Simulation summary

compound & space group & system & measured & theory & remark & result \\
\hline
Ag6InSn & P4/mmm & +1% uniaxial strain along [001] & - & SevenNet-0 (machine-learned potential) & - & volume per atom 19.3 Å³/atom \\
rhombohedral silver bismuth selenide & R-3m & - & volume 24.77 Å³/atom (diffraction) & PET-MAD-S 1.6 (machine-learned potential) & - & volume per atom 24.9 Å³/atom \\
TlSe-type InGaSe2 & I4/mcm & - & - & LDA & - & enthalpy of formation -0.47 eV atom⁻¹ \\
ZnCdSn2O6 & R3 & at 10 GPa & - & PBEsol & - & length of lattice vector a 5.350 Å; cell parameter along the c axis 13.89 Å; ρ 7.396 g/cm³; average nearest-neighbor distance 2.030 Å; mean bond length between the Zn site and its 6 nearest neighbours 2.106 Å \\
Ca2LaFeO6 & R-3 & -3.6% biaxial strain in the (0001) plane & - & PET-OMat-S (machine-learned potential) & - & volume per atom 13.0 Å³/atom \\
ordered PbS0.5Se0.25Te0.25 & P2/m & -1% biaxial strain in the (001) plane & - & PBE & - & maximum distance from Pb to its first-shell neighbors 3.199 Å; relative change in the (001) interplanar spacing 1.039 % \\
VWN2 & P-6m2 & - & - & r2SCAN & - & volume per atom 9.4 Å³/atom \\
YSc2InN4 & Cm & - & - & PBEsol & - & mh* (harmonic average over directions) 0.410 m_e \\
In2PSb & P-4m2 & - & - & PET-MAD-S 1.6 (machine-learned potential) & - & volume per atom 30.1 Å³/atom \\
FeIrP & Amm2 & - & - & PBE & - & DOS near EF (about ±0.2 eV) 0.394 states/eV per atom; spin polarisation of the electronic states near the Fermi level -59.58 %; largest local magnetic moment (spin contribution) 2.353 μ_B \\
dhcp Al & P63/mmc & - & Al (Fm-3m): volume 16.41 Å³/atom (diffraction) & PBEsol & - & volume per atom 16.1 Å³/atom \\
ZrAg5Sn2 & Pmm2 & -2% biaxial strain in the (100) plane & - & PET-OMAD-S (machine-learned potential) & doubtful: it relaxed to a cell whose proportions differ from the given one's by over 8% & strain energy Es 6.568 meV per atom; average in-plane stress (tensile positive) -2.946 GPa \\